1. NS2 (space group P42nm), at 8 GPa: optB86b-vdW computed bandgap 0.76 eV
2. AlCu2Nb (space group #225): PBEsol computed bandgap 0.00 eV
3. delafossite CuScO2 (space group #166): HSE03 computed bandgap 3.41 eV; vs lab value: optical gap 3.88 eV (3-layer polytype, powder, UV-vis absorption spectra)
4. GaTi3Mg2O8 (space group #166): optPBE-vdW computed bandgap 0.00 eV
5. Fe2Ca2NaN3 (space group #9): HSE06 computed bandgap 1.75 eV
6. Rh5Ta (space group #65): r²SCAN computed bandgap 0.00 eV
7. WMo3O12 (space group #8): rev-vdW-DF2 computed bandgap 1.55 eV
8. MoTi3N4 (space group #166), +3% biaxial strain parallel to (0001), zero out-of-plane strain: PBEsol computed bandgap 0.00 eV
9. Ta4Au3Co (space group #164): HSE06 computed bandgap 0.00 eV
10. α-Y2Si2O7, +1% uniaxial deformation along [001], cell otherwise fixed: B3PW91 computed bandgap 6.82 eV
11. Ni4Ti3 (space group #139): OFR2 computed bandgap 0.00 eV
12. MnRhCoGe (space group F-43m), +2% uniaxial strain along [111]: HSE06 computed bandgap 0.00 eV
13. Mg5TeSe4 (space group #71): HSE06 computed bandgap 1.62 eV
14. Ga4AlAsBi4 (space group #44), same cell size and shape as Ga4AlAsSb4: HSE06 computed bandgap 0.00 eV
15. zeta-Mn2N: OFR2 computed bandgap 0.00 eV
16. chalcopyrite GaAgSe2, [110]–[001] shear strain: +0.75%: HSE06 computed bandgap 1.42 eV; vs lab value: unstrained GaAgSe2 (I-42d): band gap 1.7 eV (optical absorption edge)
17. CoSnF6 (space group I4/m), spins alternating (101) planes: evGW0@r2SCAN (remark: doubtful: the cells may differ in a second way, such as a distortion that only some of them made, so their differences needn't come from the stated change) computed bandgap 5.44 eV
18. C6H6BIO2 (space group P-1), at 0.5 GPa: optB88-vdW computed bandgap 3.27 eV
19. SrRhPdO6 (space group P312): vdW-DF-cx computed bandgap 0.00 eV
20. LaPtPb2Si (space group I4mm), -1.2% uniaxial strain along [110]: optB88-vdW computed bandgap 0.00 eV
21. Ag3CdTi4Zr4 (space group #107), same cell size and shape as Zr4Ti4CuAg3: HSE06 computed bandgap 0.00 eV
22. RuK4O4 (space group #12): PBEsol computed bandgap 0.22 eV
23. CdZnCo2La2 (space group #164): HSE06 computed bandgap 0.00 eV
24. Zn2Hg3S5 (space group #119), ε_[001] = -0.5%, uniaxial: HSE06 computed bandgap 1.29 eV
25. Ga6Zn6Mn (space group #12): LDA computed bandgap 0.00 eV
26. orthorhombic Re2U: HSEsol computed bandgap 0.00 eV
27. Ga2AlTi6N3 (space group #15): HSE06 computed bandgap 0.00 eV
28. CrFePt6 (space group P4/mmm), +0.8% biaxial strain in the (110) plane: v2-sregTM computed bandgap 0.00 eV
29. Sc3Te4 (space group #220): HSE06 computed bandgap 0.00 eV
30. CrAu4Mg3 (space group I4/mmm): PBEsol+DMFT (remark: not the ground state) computed bandgap 0.00 eV
31. Ga4NAs3 (space group #156), same cell size and shape as Ga4NP3: PBEsol computed bandgap 0.00 eV
32. UAsTe (space group #139): HSE03 computed bandgap 0.00 eV; vs lab value: band gap 0 eV (UGeTe type, metallic, no gap)